Simulation summary

crystal  symmetry  case  method  remark  result
Ta₅HgBi₂ intermetallic  P4/mmm  (001) facet  DFT (r2SCAN)  on the Bi side of (001), next to Ta  r²SCAN co-adsorption energy of adjacent H₂ fragments 0.03 eV
titanium ruthenium platinum nitride Ti₇Ru₃Pt₆N₃  Pm3̄m  -  DFT (r2SCAN)  -  shear modulus of elasticity 136 GPa; elastic modulus (E) 348 GPa
α-Ge₃N₄  -  -  hybrid DFT (HSE06)  -  calculated min. direct gap 3.77 eV
manganese ruthenium telluride MnRuTe  F4̄3m  -  DFT (r2SCAN)  -  ΔH_f -0.2 eV per atom
B20 Si3 Ti13  P6̄m2  -  DFT-PBEsol  -  density 4.47 g cm⁻³; formation energy ΔE_cp relative to the most competing phases 34 meV per atom; density of states at the Fermi energy 0.18 per eV per atom
sodium magnesium hafnium telluride Na₂MgHfTe₄  P2/m  -  DFT (r2SCAN)  -  ΔH_f -1.1 eV per atom
filled skutterudite BaFe₄Sb₁₂  -  (100) facet  DFT (r2SCAN)  on the BaSb4 side of (100), O next to Ba and Sb, H to Sb  r²SCAN co-adsorption energy of adjacent H₂O fragments -0.13 eV
LaY(BO3)2  Pmn21  -  hybrid DFT (HSE06)  -  calculated VBM–CBM gap 6.5 eV
ScIr2Al  Fm-3m  -  hybrid DFT (HSE06)  -  calculated VBM–CBM gap 0.0 eV
palladium chromium oxide PdCr₂O₆  P4₂/mnm  -  DFT (r2SCAN)  -  largest atomic magnetic moment 1.66 μB; saturation magnetic polarisation J_s 0.00 T; magnitude of the spin polarisation of the Fermi-level density of states 0.00 %; magnetic energy difference ΔE = E_other − E_FM (lowest-energy other order) -6.4 meV per magnetic atom
Cu1 I2 La1 O1  P2₁/m  -  hybrid DFT (HSE06)  -  calculated min. direct gap 3.32 eV; calculated E_g (with SOC) 3.15 eV
YRh5  P6/mmm  (10-11) surface  DFT (r2SCAN)  -  γ_surf 2.0 J/m^2
B1 MgO  -  pH: 7  a Pourbaix diagram (r²SCAN, with tabulated energies of ions and oxides)  -  Gibbs free energy relative to the stable Pourbaix phases at 1.23 V and pH 7 0.39 eV per atom; fraction of atoms, not counting oxygen and hydrogen, that pass into solution or the gas phase at pH 7 and a potential of 1.23 V 100 %; Pilling–Bedworth ratio for the O-containing solids formed at pH 7 and 1.23 V 0.0
Li₅Ag₃Be₄F₁₆·4H₂O  P1  -  hybrid DFT (HSE06)  -  calculated VBM–CBM gap 4.4 eV
indium selenide InSe  Pnnm  (100) facet  r²SCAN+rVV10  -  γ_surf 0.6 J/m^2
Zr₂Cu₂Zn₁₅ intermetallic  R3̄m  -  DFT (r2SCAN)  -  shear modulus of elasticity 67 GPa; elastic modulus (E) 168 GPa
LiMg2BeGa3Te8  P-4  -  DFT (r2SCAN)  -  total magnetic moment per atom 0.0 μB/atom
actinium molybdenum oxide Ac₆MoO₁₂  R3̄  -  DFT (r2SCAN)  -  density 8.20 g cm⁻³; formation energy ΔE_cp relative to the most competing phases 31 meV per atom; atomisation energy per atom 6.57 eV per atom
monoclinic MoO2  P21/c  (10-1) surface, slab: large  RPBE  -  H adsorption energy (RPBE) 0.02 eV
Zr₆ReZn₅ intermetallic  Cmmm  -  DFT (r2SCAN)  -  ΔH_f -0.3 eV per atom
ordered NaSe₀.₅S₀.₅  P6̄m2  -  hybrid DFT (HSE06)  -  calculated min. direct gap 1.76 eV; calculated E_g (with SOC) 1.65 eV
hafnium tin oxide HfSn₄O₆  P4̄2₁c  -  hybrid DFT (HSE06)  -  calculated min. direct gap 3.14 eV
ordered MgSe₀.₂S₀.₈  R3̄m  -  hybrid DFT (HSE06)  -  calculated min. direct gap 3.92 eV; calculated E_g (with SOC) 3.40 eV
gurimite (Ba₃V₂O₈)  -  (0001) facet  DFT (r2SCAN)  -  γ_surf 0.6 J/m^2
cesium lead gallium bromide Cs₆Pb₅GaBr₁₈  P1̄  -  r²SCAN+rVV10  -  shear modulus of elasticity 7 GPa; elastic modulus (E) 18 GPa
TiTcGe  P-62m  -  DFT (r2SCAN)  -  shear modulus of elasticity 108 GPa; elastic modulus (E) 275 GPa
Mg3 S1 Se2  C2  (111) facet  r²SCAN+rVV10  -  γ_surf 0.7 J/m^2
KCuTe  P213  -  DFT-PBEsol  -  density 4.47 g cm⁻³; formation energy ΔE_cp relative to the most competing phases 76 meV per atom
nickel vanadium oxide NiV₂O₆  C2/m  -  r²SCAN+U+rVV10  -  shear modulus of elasticity 55 GPa; elastic modulus (E) 139 GPa
Ba2AgNb3O10  I-4m2  -  DFT (r2SCAN)  -  shear modulus of elasticity 34 GPa; elastic modulus (E) 91 GPa
CdZn3Ga4Sb4Te4  Pm  -  r²SCAN+rVV10  -  incompressibility 52 GPa
B4 Na6 O16 S1 Sn2  Fd3̄  -  hybrid DFT (HSE06)  -  calculated VBM–CBM gap 5.5 eV